First-principles data

Task: estimate the r2SCAN meta-GGA result for perovskite TiCdO3 (Pnma).
Answer: atomic volume 11.1 Å³ per atom
In the lab, TiCdO3 (Pna21) shows a volume of 11.03 Å³/atom (diffraction).

Q: What does PET-MAD-S 1.6 (machine-learned potential) give for trigonal Pb7Nb10 (P-31m) (-2.4% (0001) biaxial strain)?
A: The atomic volume is 20.8 Å³ per atom.

Q: What does MACE-MPA-0+D3(BJ) (machine-learned potential) give for C34H28N4 (C2/m)?
A: The atomic volume is 10.1 Å³ per atom.
Experiment gives it a volume of 10.25 Å³/atom (296 K, diffraction).

Q: What does DFT-LDA give for K2NiF4-type ZrBa2O4 (+1% [001] uniaxial strain)?
A: The atomic volume is 16.2 Å³ per atom.
Experiment gives unstrained ZrBa2O4 (I4/mmm) a volume of 17.16 Å³/atom (diffraction).

Q: What does PET-OMAD-S (machine-learned potential) give for monoclinic Sn4Si7C (Pm) (+2% (010) biaxial strain)?
A: The atomic volume is 22.5 Å³ per atom.

Q: What does EAM (force field) give for monoclinic Cu7Ag3 (C2/m)?
A: The atomic volume is 13.8 Å³ per atom.

Q: What does DFT (PBEsol) give for BaSb5O8 (P4/m)?
A: The atomic volume is 16.7 Å³ per atom.

Q: What does DFT (PBEsol) give for trigonal Ir2PtCoSi5 (P3m1)?
A: The atomic volume is 14.7 Å³ per atom.

Q: What does rev-vdW-DF2 give for monoclinic ordered Sn0.5Ge0.5Se2 (C2/m) (remark: doubtful: two programs disagree under rev-vdW-DF2)?
A: The atomic volume is 24.9 Å³ per atom.

Q: What does EAM (force field) give for monoclinic NiPt4Co2Fe (P2/m) (-0.5% (100) biaxial strain)?
A: The atomic volume is 12.8 Å³ per atom.

Q: What does SevenNet-0 (machine-learned potential) give for tetragonal TcK2FCl5 (I4mm)?
A: The atomic volume is 26.7 Å³ per atom.

Task: estimate the optB88-vdW result for Ag3POS3 (Cm).
Answer: atomic volume 20.4 Å³ per atom

Q: What does PET-OMat-S (machine-learned potential) give for Fe3Ir2Ni5 (P3m1) (+1.5% uniaxial strain along [0001])?
A: The atomic volume is 12.2 Å³ per atom.

Q: What does r²SCAN+D3(BJ) give for BiN9 (R-3)?
A: The atomic volume is 13.7 Å³ per atom.

Q: What does r2SCAN meta-GGA give for cubic AgPt (Fd-3m)?
A: The atomic volume is 16.0 Å³ per atom.

Q: What does DFT (PBEsol) give for rhombohedral GaNiMg2O6 (R3) (+0.5% (0001) biaxial strain)?
A: The atomic volume is 9.6 Å³ per atom.